CsS in Immm, #71
functional: GGA-PBEsol
average volume per atom: 40.8 Å³ per atom
experimental value: volume = 43.97 Å³/atom (diffraction)

Mg5Ag3 in Cmmm, #65
functional: HISS
average volume per atom: 19.3 Å³ per atom

wakefieldite (YVO4), +3% shear strain between [001] and [100]
functional: HISS+SOC
remark: without LO-TO splitting
highest phonon wavenumber at q = 0 (without LO–TO splitting): 972 1/cm
experimental value: unstrained YVO4 (I41/amd): highest zone-centre phonon = 891.1 cm⁻¹ (Raman)

Ag2PS3 in Imm2, #44
functional: GGA-PBEsol
B_0: 64 GPa

TaTiC in P31m, #157
functional: GGA-PBEsol
heat of formation: -0.63 eV/atom

CuAg2C3N3S3 in Cm, #8, +2.4% biaxial strain in the (001) plane
functional: HSE
calculated lowest direct bandgap: 3.469 eV
total energy per atom referenced to zero strain: 3.099 meV/atom
mean in-plane stress σ_∥ (positive = tensile): 0.917 GPa

Zr2AgAl2 in P4/mbm, #127
functional: PET-OMat-S (machine-learned potential)
B_0: 100 GPa

Sc2CF2 in P-3m1, #164
functional: rVV10
calculated lowest direct bandgap: 1.383 eV

LiScAlBiO6 in R3, #146
functional: GGA-PBEsol
frequency of the lowest Γ-point optical mode (negative values denote imaginary frequencies): 167.8 1/cm
direction-averaged optical dielectric constant: 5.275
zero-frequency electronic refractive index (directional average): 2.297

B2NP in I-42d, #122, +1% uniaxial strain along [100]
functional: GGA-PBEsol
frequency of the lowest Γ-point optical mode (negative values denote imaginary frequencies): 388.9 1/cm
directionally averaged lattice thermal conductivity κ_L at 300 K: 204.2 W/m-K
lattice thermal conductivity perpendicular to the c axis at 300 K: 212.0 W/m-K
κ_L along the c axis at 300 K: 188.6 W/m-K
direction-averaged lattice contribution to the thermal conductivity at 300 K with every element isotopically pure: 219.3 W/m-K

Zr3Mo3N4 in R32, #155
functional: GGA-PBEsol
heat of formation: -1.02 eV/atom

wurtzite InP in P63mc, -0.8% uniaxial strain along [11-20]
functional: GFN1-xTB (tight binding)
average volume per atom: 26.6 Å³ per atom
experimental value: unstrained InP (F-43m): volume = 25.41 Å³/atom (diffraction)

Sc2RuGa in P4/mmm, #123, at 1.5 GPa
functional: r²SCAN
frequency of the lowest Γ-point optical mode (negative values denote imaginary frequencies): 135.2 1/cm

rock salt CaSe
functional: GGA-PBEsol
average volume per atom: 25.3 Å³ per atom

NbAu in P4/mmm, #123
functional: PBEsol+DMFT
largest long-lived d-shell local moment in the paramagnetic state: 0.176 μB
largest instantaneous d-electron local moment: 1.763 μB
quasiparticle mass enhancement: 1.133

KLi2SbSe2S2 in Fmm2, #42
functional: PET-OMat-S (machine-learned potential)
heat of formation: -0.84 eV/atom